| formula | symmetry | system | method | remark | volume [Å³ per atom] | measured |
|---|---|---|---|---|---|---|
| NbGa2 | P6222 | - | r²SCAN | - | 16.7 | - |
| rock-salt ZnO | - | +2% [110] uniaxial strain | SevenNet-l3i5+D3(BJ) (machine-learned potential) | - | 10.0 | unstrained ZnO (P63mc): volume = 11.80 Å³/atom (diffraction) |
| In2AlAs3 | P3m1, No. 156 | - | WC | - | 26.3 | - |
| CdSnO2 | P2_1/m, No. 11 | - | rev-vdW-DF2 | - | 17.4 | - |
| antifluorite Mg2Sn | Fm-3m, No. 225 | pressurized to 2 GPa | GGA-PBEsol | - | 24.5 | Mg2Sn (Fm-3m) at ambient pressure: volume = 25.73 Å³/atom (diffraction) |
| TaMoTe4 | P-3m1, No. 164 | - | rev-vdW-DF2 | - | 26.1 | - |
| fluorite CdF2 | Fm-3m | +0.8% biaxial strain in the (111) plane | PBE+D3 | - | 13.7 | unstrained CdF2 (Fm-3m): volume = 13.03 Å³/atom (diffraction) |
| SnGe5N8 | R-3m, No. 166 | - | GGA-PBEsol | - | 10.5 | - |
| ZrTi7N4 | Cm, No. 8 | (001) plane strained biaxially by +2% | GGA-PBEsol | - | 12.8 | - |
| SnWTe4 | P-6m2, No. 187 | (0001) plane strained biaxially by +1.5% | rev-vdW-DF2 | - | 29.0 | - |
| Ga3N2As | I-4m2 | - | SevenNet-l3i5 (machine-learned potential) | doubtful: it relaxed to a cell whose proportions differ from the given one's by over 8% | 14.7 | - |
| chalcopyrite CuGaSe2 | - | +0.5% [110] uniaxial strain | revPBE+D3(BJ) | - | 21.6 | unstrained CuGaSe2 (I-42d): volume = 21.76 Å³/atom (293 K, diffraction) |
| cinnabar-type HgO | P3121 | - | PBE+rVV10L | - | 17.1 | HgO (Imm2): volume = 16.13 Å³/atom (diffraction) |
| GeSnO4 | Cmmm, No. 65 | - | AM05 | - | 11.1 | - |
| delta-WN | - | +0.8% [1-100] uniaxial strain | GGA-PBE | - | 10.4 | unstrained WN (P-6m2): volume = 10.23 Å³/atom (diffraction) |
| GeSiCSn | Cm, No. 8 | (100) plane strained biaxially by -0.75% | GGA-PBE | - | 19.1 | - |